First-principles data

## NaLaHf2O6 (R3)
PBEsol+U results
computed smallest direct gap: 4.297 eV

## YCuSnS3 (P21/m)
SCAN results
computed smallest direct gap: 1.815 eV

## LaAlTiO5 (C2/c)
DFT-HSE06 results
computed smallest direct gap: 5.243 eV
median energy of the optical transitions: 10.07 eV

## Hf2ZrSnO8 (P-42m)
DD-PBE0 results
computed smallest direct gap: 5.907 eV
median energy of the optical transitions: 10.54 eV

## Sc6WO12 (R-3), at 4.5 GPa
LAK results
computed smallest direct gap: 3.748 eV

## carbon dioxide-I
DD-RSH-CAM results
computed smallest direct gap: 12.59 eV

## ZnSe (zinc(II) selenide) (P63mc), -2.4% strain along the [11-20] axis, no transverse cell relaxation
HISS results
computed smallest direct gap: 2.972 eV
observed: unstrained ZnSe (F-43m): band gap = 2.58 eV (298 K)

## C2H6Hg (P21/c)
HSE06+D3(BJ) results
computed smallest direct gap: 5.188 eV

## LaSO (Cmce), -3.6% biaxial strain in the (010) plane
SCAN results
computed smallest direct gap: 2.524 eV

## Sr3Mg2P4 (C2/m), biaxial ε∥ = +2%, (100) plane
r2SCAN0 results
remark: doubtful
computed smallest direct gap: 1.420 eV

## ScO2 (scandium dioxide) (C2/m)
DFT-HSE06 results
computed smallest direct gap: 5.407 eV

## 8H-zinc(II) sulfide, input structure in space group P63mc
TPSS results
computed smallest direct gap: 2.286 eV
observed: band gap = 3.83 eV (8H)

## CsICl6 (R-3)
DFT-HSE06 results
computed smallest direct gap: 3.351 eV
median energy of the optical transitions: 5.856 eV

## Pb4SnS5 (R-3m), sheared by +2.25% between the [11-20] and [1-100] axes
DFT-HSE06 results
computed smallest direct gap: 0.602 eV

## KAgCrO4 (I-4)
vdW-DF-C09 results
computed smallest direct gap: 2.171 eV

## Mg2LiAlTe4 (I-42m)
DD-r2SCANH results
computed smallest direct gap: 3.816 eV

## BaTi2O5 (BT2) (Pnma)
B3PW91 results
computed smallest direct gap: 4.935 eV

## ZnGaAlO4 (I-4)
DFT (LDA) results
computed smallest direct gap: 2.908 eV

## ordered GaTe0.5S0.5 (R3m), -2% strain applied along the [1-100] axis
GW (G0W0@r2SCAN) results
computed smallest direct gap: 1.633 eV

## Zn5HgSe3Te3 (P3m1), at p = 1.5 GPa
HSE12 results
computed smallest direct gap: 1.589 eV
median energy of the optical transitions: 5.918 eV

## In6GaP4As3 (R3m)
DFT-HSE06 results
computed smallest direct gap: 0.815 eV

## SrPdO3 (P63/mmc), keeping the SrNiO3 lattice
M11 results
computed smallest direct gap: 8.430 eV

## SO2 (sulfur(IV) oxide) (P42/mbc)
M11 results
computed smallest direct gap: 11.58 eV

## C3Se2 (Cmce)
PBEsol+D3(BJ) results
computed smallest direct gap: 1.468 eV

## In2ZrF6 (P-31m), at p = 3 GPa
DFT-HSE06 results
computed smallest direct gap: 2.555 eV

## ordered In0.5Ga0.5P (P3m1)
revPBE0 results
computed smallest direct gap: 2.113 eV
observed: In0.5Ga0.5P (alloy, F-43m): band gap = 1.9 eV (295 K)

## Cu2ZnSiSe4 (copper zinc silicon selenide) (Pmn21), at p = 0.5 GPa
DFT-HSE06 results
computed smallest direct gap: 1.742 eV
median energy of the optical transitions: 6.111 eV
observed: Cu2ZnSiSe4 (wurtz-stannite, Pmn21) at ambient pressure: smallest direct gap = 2.35 eV (300 K)

## Na3TaF8 (sodium octafluorotantalate) (C2/c), at p = 4 GPa
DFT-r2SCAN results
computed smallest direct gap: 5.680 eV

## Ag3CuTl4Te8 (P-4)
B1WC results
remark: doubtful: the run may have ended in a false, metastable or unconverged electronic or spin state
computed smallest direct gap: 0.415 eV

## SrLuCuS2Se (Cmcm)
WC results
computed smallest direct gap: 1.262 eV

## CS2 (carbon disulphide) (Pa-3), (001) biaxial strain, ε∥ = +1.6%, ε⊥ = 0
SOGGA11-X results
computed smallest direct gap: 6.213 eV

## Sc2S2Se (Immm)
DFT-HSE06 results
computed smallest direct gap: 2.604 eV